Computed values

Ba2LuPdO6 (space group Fm-3m)
functional: r2SCAN meta-GGA
V/N: 14.2 Å^3/atom

BaSrYAsO6 (space group F-43m)
functional: r2SCAN meta-GGA
mass per unit volume: 6.013 g/cc
average distance from each atom to its closest neighbor: 2.090 angstrom
lattice parameter a: 8.121 angstrom
mean bond length between the Y site and its 6 nearest neighbours: 2.212 angstrom

N₂SeS₂O₂ (space group C2/c, monoclinic)
functional: DD-RSH-CAM
theoretical smallest valence-to-conduction band gap at the same k-point: 3.477 eV

MgSO₄ (space group Pmn2₁, orthorhombic)
functional: r2SCAN meta-GGA
E_f: -2.15 eV per atom
experiment: MgSO4 (orthorhombic): formation enthalpy = -2.2195 eV/atom (298 K)

α-cristobalite GeO₂, ε_[100] = +2.25%, uniaxial
functional: r2SCAN meta-GGA
V/N: 15.0 Å^3/atom
experiment: unstrained GeO2 (P42/mnm): volume = 9.22 Å³/atom (diffraction)

V₂TaSn (space group Cmcm, orthorhombic)
functional: r2SCAN meta-GGA
remark: without LO-TO splitting
highest optical phonon frequency at Γ: 285 1/cm

VCuAl (space group P4/nmm, tetragonal)
functional: HSE06 hybrid DFT
remark: doubtful: it includes the strain energy of another functional's geometry
E_f: -0.25 eV per atom

Pt₆AuAs (space group Fm3̄m, cubic)
functional: HISS
theoretical bandgap: 0.00 eV

InAu₅Al (space group P4/mmm, tetragonal)
functional: HSE06 hybrid DFT
theoretical bandgap: 0.00 eV

Pb₃ZnSTe₃ (space group R3m, rhombohedral)
functional: HSE06 hybrid DFT
theoretical bandgap: 1.39 eV

Ni5Al (space group Cmmm), -1.5% uniaxial strain along [001]
functional: r2SCAN meta-GGA
longest Ni–neighbour distance in the first coordination sphere: 2.517 angstrom
strain averaged over the two transverse directions: 0.583 %

HfNbPd (space group P4/nmm, tetragonal)
functional: mBEEF
V/N: 17.6 Å^3/atom

PbCd₃S₄ (space group Cm, monoclinic)
functional: HSE06 hybrid DFT
mass per unit volume: 5.271 g/cc
average distance from each atom to its closest neighbor: 2.564 angstrom
lattice parameter a: 15.10 angstrom
unit-cell parameter b: 4.258 angstrom
c: 6.971 angstrom
angle β between the conventional lattice vectors a and c: 109.0 degrees

Ba₂HfO₄ (space group I4/mmm, tetragonal)
functional: r2SCAN meta-GGA
remark: doubtful: two programs disagree under PBEsol
V/N: 16.6 Å^3/atom

Rb₂Cu₂HfS₄ (space group C222, orthorhombic), ε_[001] = +3%, uniaxial
functional: HSE06 hybrid DFT
V/N: 25.4 Å^3/atom

MgZr₂Ti (space group P4/mmm, tetragonal)
functional: optB88-vdW
N(E) within ~0.2 eV of E_F: 0.934 states/eV per atom
mean magnitude of the group velocity on the Fermi surface: 2.778 10⁵ m/s

6H-CdI2 (space group P3m1)
functional: r2SCAN+D3(BJ)
lattice parameter a: 4.255 angstrom
c: 20.77 angstrom
mass per unit volume: 5.600 g/cc
average distance from each atom to its closest neighbor: 2.998 angstrom
experiment: CdI2 (α (C6), P-3m1): density = 5.67 g/cm³

MgNbPt₂ (space group P4/mmm, tetragonal)
functional: r2SCAN meta-GGA
min. optical phonon freq. at Γ (imag. as negative): 89.91 1/cm

LaCuZn₂Ge (space group Fmm2, orthorhombic)
functional: GAM
N(E) within ~0.4 eV of E_F: 0.458 states/eV per atom

Zn2SeTe (space group P-4m2), +1.5% uniaxial strain along [001]
functional: TASK
theoretical bandgap: 2.30 eV
experiment: unstrained ZnSe0.5Te0.5 (alloy, F-43m): band gap = 2.12 eV

LaLu₂Ga₂ (space group I4/mmm, tetragonal)
functional: PET-OMat-S (machine-learned potential)
remark: without LO-TO splitting
highest optical phonon frequency at Γ: 207 1/cm

LuLaO2 (space group R-3m)
functional: r2SCAN meta-GGA
remark: doubtful
mean magnitude of the group velocity on the Fermi surface: 4.704 10⁵ m/s

R-Nb₂O₅, ε_[010] = +2%, uniaxial
functional: DFT-LDA
V/N: 14.1 Å^3/atom
experiment: unstrained Nb2O5 (C2/m): volume = 14.64 Å³/atom (diffraction)

YCuP (space group P-6m2)
functional: DFT (PBEsol)
N(E) within ~0.2 eV of E_F: 0.476 states/eV per atom
mean magnitude of the group velocity on the Fermi surface: 4.555 10⁵ m/s
G_VRH: 82.55 GPa
VRH Young's modulus: 201.7 GPa
elastic constant C11: 259.5 GPa
elastic constant C12: 88.40 GPa

Zn2InHgAl2 (space group P4mm)
functional: DFT-LDA
remark: doubtful: it includes the strain energy of another functional's geometry
energy of mixing ΔE_mix (reference states: ZnInAl and ZnHgAl, both in space group P4/nmm): -0.166 meV/atom

AgAl₅ (space group Pmmm, orthorhombic)
functional: EAM (force field)
min. optical phonon freq. at Γ (imag. as negative): 68.57 1/cm

La₂Rh₃Pt (space group R3̄m, rhombohedral)
functional: DFT (PBEsol)
min. optical phonon freq. at Γ (imag. as negative): 66.45 1/cm
basal-plane resistivity due to electron-phonon scattering at 300 K: 38.04 μΩ cm
e-ph resistivity at 300 K (I ∥ c): 38.14 μΩ cm
λ_e-ph: 0.396
electron mean free path at 300 K: 4.349 nm

TiOsCoGa (space group F4̄3m, cubic)
functional: r2SCAN meta-GGA
N(E) within ~0.2 eV of E_F: 0.200 states/eV per atom
mean magnitude of the group velocity on the Fermi surface: 1.850 10⁵ m/s

Mo₂SSeTe₂ (space group R3m, rhombohedral), -1.2% isotropic strain within the (0001) plane
functional: r2SCAN+rVV10
out-of-plane strain normal to (0001): 0.755 %

KNa2As (space group Pmmn)
functional: HSE03
incompressibility: 16 GPa

Hf₂RhPt₃ (space group P4mm, tetragonal)
functional: HSE06 hybrid DFT
E_f: -1.06 eV per atom

BaAl₂S₂Se₂ (space group Cccm, orthorhombic)
functional: DFT (PBEsol)
E_f: -1.40 eV per atom